Simulation summary

- cinnabar (HgS) in P3221, at 1 GPa: PET-OMAD-S+D3(BJ) (machine-learned potential) volume 21.0 Å³ per atom; vs measured: HgS (P3221) at ambient pressure: volume = 23.55 Å³/atom (diffraction)
- PbMn2SeTe2 in P3m1: SevenNet-0 (machine-learned potential) (remark: not the ground state) volume 33.6 Å³ per atom
- MnIrCoGe in F-43m: optB88-vdW volume 13.2 Å³ per atom
- Mn6B2Si in Immm, no. 71, -1.6% isotropic strain within the (100) plane: r2SCAN meta-GGA volume 9.2 Å³ per atom
- C18H8N4O2 in C2/m, no. 12: r2SCAN+D3(BJ) volume 9.6 Å³ per atom; vs measured: volume = 10.04 Å³/atom (296 K, diffraction)
- LiAg2TaSe4 in P-42m, no. 111: r2SCAN meta-GGA volume 30.1 Å³ per atom
- RbVBr3 in P63/mmc, no. 194: GGA-PBEsol volume 29.4 Å³ per atom; vs measured: volume = 29.85 Å³/atom (diffraction)
- HgGaBr4 in P-1, +1.5% biaxial strain in the (001) plane: r2SCAN+D3(BJ) volume 31.9 Å³ per atom
- Ge4H8N2S2 in C2/c, no. 15: r2SCAN+rVV10 volume 14.2 Å³ per atom
- Cs2ScAgCl6 in Fm-3m, no. 225: r2SCAN meta-GGA volume 28.7 Å³ per atom
- Co2NiIn3 in P4/mmm, no. 123: PET-OMat-S (machine-learned potential) volume 15.4 Å³ per atom
- La2Ir3CdSi4 in P-4m2, no. 115, P = 1.5 GPa: PET-OMat-S (machine-learned potential) volume 18.5 Å³ per atom
- Cd4AsSe2I in Fmm2, no. 42: GGA-PBEsol volume 30.2 Å³ per atom
- CoMn3 in P4/nmm, no. 129: GGA-PBEsol (remark: doubtful) volume 10.3 Å³ per atom
- Pt3ZnSb2 in Cmcm: r2SCAN meta-GGA volume 19.4 Å³ per atom
- K2SnSeTe in P21/m, no. 11, +1.5% strain applied along the [010] axis: GGA-PBEsol volume 38.3 Å³ per atom